DFT results

Compound & Space group & System & Theory & Remark & Result & lab value \\
\hline
theta-NTa & - & at 12 GPa & r²SCAN & - & density of states within about 0.2 eV of the Fermi level 0.028 states/eV per atom & - \\
PtSn$_4$ & Ccce, No. 68 & -3.6% biaxial strain in the (001) plane, other dimensions held & rSCAN & - & density of states within about 0.2 eV of the Fermi level 0.264 states/eV per atom & - \\
C$_3$NTi$_4$ & Pm-3m, No. 221 & +3% uniaxial strain along [001] & PBE & - & density of states within about 0.2 eV of the Fermi level 0.223 states/eV per atom & - \\
HfNb$_2$ & Fd-3m, No. 227 & - & LDA & - & density of states within about 0.2 eV of the Fermi level 1.911 states/eV per atom & - \\
HfNi2Si2 & I4/mmm & - & r²SCAN & - & density of states within about 0.2 eV of the Fermi level 0.484 states/eV per atom & - \\
Ca$_2$Hg$_3$Sn & R-3m, No. 166 & on the lattice of Ca2Hg3Ge & r²SCAN & doubtful: the k-mesh, or the interpolation on it, may be too coarse & density of states within about 0.2 eV of the Fermi level 0.421 states/eV per atom & - \\
hcp Hf & P6$_3$/mmc, No. 194 & - & PBE & - & density of states within about 0.2 eV of the Fermi level 0.797 states/eV per atom; shear modulus (Hill average) 55.09 GPa; Young's modulus (Hill average) 141.3 GPa; elastic constant C11 179.9 GPa; elastic constant C12 72.84 GPa; elastic constant C13 68.61 GPa & shear modulus = 54.7 GPa (298 K, ultrasonic interferometry), Young's modulus = 138 GPa (hexagonal, 298 K), C11 = 189.1 GPa (hcp, single crystal, 73 K, contains 4.1 mass% Zr), C12 = 77 GPa (experimental value quoted from Landolt-Börnstein), C13 = 66 GPa (hcp, single crystal, 173 K, contains 4.1 mass% Zr) \\
La$_2$Sc$_2$SiSn & I4mm, No. 107 & +1% biaxial strain in the (001) plane, other dimensions held & PBE & - & density of states within about 0.2 eV of the Fermi level 1.416 states/eV per atom; energy relative to the unstrained cell 2.399 meV/atom; mean in-plane stress, positive in tension 1.308 GPa & - \\